yttrium aluminum arsenide YAl2As (#123) | r2SCAN | net magnetization 0.00 Bohr magnetons per atom
CoNi14In7 intermetallic (#12) | r2SCAN (remark: the magnetic order is undecided) | net magnetization 0.29 Bohr magnetons per atom
scandium aluminum oxide Sc3AlO6 (#148) | r2SCAN | net magnetization 0.00 Bohr magnetons per atom
Mo2OF4 (#65) | r2SCAN+U | net magnetization 0.00 Bohr magnetons per atom
CuMn2SbO6 (R3) | r2SCAN | net magnetization 0.80 Bohr magnetons per atom
CaSiB3 (Cmmm) | r2SCAN | net magnetization 0.00 Bohr magnetons per atom
Cs2LiScCl6 (R-3m) | r2SCAN+rVV10 | net magnetization 0.00 Bohr magnetons per atom
SmRh2 intermetallic (#191) | PBE (remark: 4f moments left out) | net magnetization 0.00 Bohr magnetons per atom; vs measured: SmRh2 (Fd-3m): saturation moment per atom = 0.11 μB (polycrystal, 2 K, vibrating sample magnetometry at 5 T)
rubidium gallium fluoride RbGaF4 (#88) | r2SCAN | net magnetization 0.00 Bohr magnetons per atom
Rb6Fe2Ge5As7 (#160) | PBEsol | net magnetization 0.00 Bohr magnetons per atom
sodium lithium tin oxide Na3LiSn2O6 (#12) | r2SCANh | net magnetization 0.00 Bohr magnetons per atom
MnSnF6 (Fm-3m) | r2SCAN | net magnetization 0.00 Bohr magnetons per atom
CaSbO2Cl (#63) | r2SCAN | net magnetization 0.00 Bohr magnetons per atom
actinium nickel cobalt oxide Ac2NiCoO6 (#164) | r2SCAN+U | net magnetization 0.30 Bohr magnetons per atom
LiTcRu2Si2 (I4/mmm) | r2SCAN | net magnetization 0.17 Bohr magnetons per atom
Mn4O3F2 (Pmma) | r2SCAN+U | net magnetization 0.00 Bohr magnetons per atom
IrTeCl (P-3) | r2SCAN+D4 | net magnetization 0.00 Bohr magnetons per atom
Tl2HgSiSe4 (I-42m) | HSEsol | net magnetization 0.00 Bohr magnetons per atom
gadolinium aluminum oxide Gd3AlO6 (#36) | r2SCAN | net magnetization 0.70 Bohr magnetons per atom
NaSnTeI (#123) | r2SCAN+rVV10 | net magnetization 0.00 Bohr magnetons per atom
Tl2SrO4 (Pnma) | HSE06 | net magnetization 0.00 Bohr magnetons per atom
lithium manganese nitride LiMnN (#14) | r2SCAN | net magnetization 0.00 Bohr magnetons per atom
Sc2Hf2O7 (Cc) | r2SCAN | net magnetization 0.00 Bohr magnetons per atom
BaAu2 intermetallic (#191) | r2SCAN | net magnetization 0.00 Bohr magnetons per atom